ClFK (#139) / DFT-r2SCAN / highest Γ-point phonon frequency of the simulation cell 439.5 1/cm
ordered GaP0.8Sb0.2 (#8) / DFT-r2SCAN / lowest zone-center optical phonon frequency (negative if imaginary) 63.11 1/cm
Rh2Ni3 intermetallic (#71), (100) biaxial strain, ε = -0.5% / DFT-r2SCAN / V/N 12.0 A^3/atom
antiperovskite Mn3PtN (Pm-3m) / DFT-HSE06 (remark: not the ground state) / electronic DOS in a window of about ±0.2 eV centered on the Fermi energy 0.484 states/eV per atom / DOS spin polarization near E_F -76.23 % / largest single-site spin moment (m_max) 3.777 μ_B
ZrNiCu intermetallic (#107) / DFT-PBEsol / V/N 14.5 A^3/atom
CoFe3Cu (P2/m) / PBEsol+DMFT / largest paramagnetic-state d-shell local moment at long times 1.916 μ_B / largest instantaneous d-shell moment m_inst 2.419 μ_B
BrN3Sr (#11) / DFT-PBEsol / bulk modulus B_0 42 GPa
zinc-blende Si0.5Ge0.5, +2.25% strain applied along the [110] axis / DD-r2SCANH / theoretical minimum direct energy gap 2.163 eV
Al6As2PSb3 (#156) / DFT (LDA) (remark: doubtful: it includes the strain energy of another functional's geometry) / formation enthalpy -0.27 eV atom⁻¹
nickel aluminum fluoride (NiAlF6) (#12) / DFT-HSE06 / magnetic moment per atom 0.12 μ_B/atom
rhodium (#166) / PET-OMat-S (machine-learned potential) (remark: without LO-TO splitting) / ω_max(Γ) 210 1/cm
ordered In0.8Al0.2As0.8Sb0.2 (#160) / DFT-HSE06 / theoretical E_gap 0.52 eV
barium strontium silicide (BaSrSi) (#216) / PET-OMAD-S (machine-learned potential) / polycrystalline longitudinal sound velocity 3.045 km s⁻¹ / isotropic aggregate V_S 1.552 km s⁻¹ / Debye temperature from elastic wave velocities 153.7 K
ZrNbRu2 (Fm-3m) / MACE-MPA-0 (machine-learned potential) / formation enthalpy -0.40 eV atom⁻¹
C2InNb4Si (#187) / BEEF-vdW / V/N 15.0 A^3/atom
barium strontium cadmium sulfide (Ba2SrCdS4) (#10) / MACE-MPA-0 (machine-learned potential) (remark: without LO-TO splitting) / ω_max(Γ) 241 1/cm
ordered Sc0.5Al0.5N (#160) / DFT-PBEsol / volumetric mass density 3.365 g cm⁻³ / mean NN distance 1.958 Å / lattice constant a 3.247 Å / unit cell dimension c 32.42 Å / avg. NN distance at the Sc site (4 neighbors) 2.058 Å
MoS5TeV2 (#156) / PBEsol+SOC / electronic DOS in a window of about ±0.2 eV centered on the Fermi energy 0.478 states/eV per atom / largest single-site spin moment (m_max) 0.690 μ_B / maximum absolute local orbital moment 0.011 μ_B
Ta2CrFe intermetallic (#123) / DFT-HSE06 (remark: doubtful) / Hill shear modulus 74.28 GPa / Young's modulus (Voigt–Reuss–Hill average) 192.6 GPa / single-crystal elastic constant C11 298.0 GPa / single-crystal elastic constant C12 101.8 GPa / single-crystal elastic constant C13 100.0 GPa / single-crystal elastic constant C33 230.7 GPa
Ag3TaS3Se (R3m) / r2SCAN+SOC / V/N 28.5 A^3/atom
NbSn2 intermetallic (#140) / HSEsol+SOC / theoretical E_gap 0.00 eV; vs measured: NbSn2 (Fddd): band gap = 0 eV (a metal, no gap)
Cu2Ga2Te3S (C2) / DFT-PBEsol / hole effective mass (harmonic mean over directions) 0.180 m₀ / Hill shear modulus 28.74 GPa / Young's modulus (Voigt–Reuss–Hill average) 74.71 GPa / highest Γ-point phonon frequency of the simulation cell 303.6 1/cm / energy relative to the composition-weighted average of CuGaS2 and CuGaTe2 in their I-42d forms 25.50 meV per atom / Poisson's ratio (Voigt–Reuss–Hill average) 0.300
TiZrV2N4 (P3m1), on the lattice of TiNbV2N4 / PBEsol+DMFT / largest paramagnetic-state d-shell local moment at long times 0.324 μ_B / largest instantaneous d-shell moment m_inst 1.812 μ_B / quasiparticle mass enhancement factor m*/m_b 1.311
3R-copper aluminum oxide, (10-10) biaxial strain, ε = +1% / DFT-r2SCAN / out-of-plane strain normal to (10-10) -0.525 %